When MoS2Se2W (space group P3m1) (at p = 2 GPa) is calculated with DFT (PBE), the theoretical smallest valence-to-conduction band gap at the same k-point is 1.245 eV. Experimentally, MoS2Se2W (alloy, P63/mmc) has an optical gap of 1.74 eV (nanostructure, UV-Vis absorbance).
We ran B3LYP on scandium indium gallium nitride (Sc2InGaN4) (space group P2/m) and found that its theoretical smallest valence-to-conduction band gap at the same k-point is 3.504 eV.
We ran DFT (r2SCAN) on CdSSeZn (space group P3m1) (at p = 4 GPa) and found that its unit-cell parameter a is 3.954 Å, its lattice parameter c is 6.690 Å, its ρ is 5.294 g/cc and its mean nearest-neighbour distance is 2.408 Å.
We ran PET-OMat-S (machine-learned potential) on a sheet of BiSbI6 (remark: without LO-TO splitting) and found that its ω_max(Γ) is 155 cm^-1.
We ran GFN1-xTB (tight binding) on a sheet of WSSe (+2% biaxial strain in its plane) (remark: without LO-TO splitting) and found that its ω_max(Γ) is 412 cm^-1.
We ran DFT (PBE) on Hf3ZrN4 (space group Cmmm) (+1% uniaxial strain along [001]) and found that its unit-cell parameter a is 6.408 Å, its length of lattice vector b is 9.094 Å, its lattice parameter c is 3.249 Å, its ρ is 11.98 g/cc, its mean nearest-neighbour distance is 2.259 Å and its shortest Zr–X distance (X in the first shell) is 2.307 Å.
When Al2WMo intermetallic (space group C2/m) (-2% isotropic strain within the (001) plane) is calculated with DFT (PBE), the DOS within ~0.2 eV of EF is 0.543 states/eV per atom and the average band velocity magnitude at EF is 6.543 10⁵ m/s.
When KNaTaNbO6 (space group Pmmm) is calculated with HSE06@PBE, the theoretical smallest valence-to-conduction band gap at the same k-point is 3.692 eV.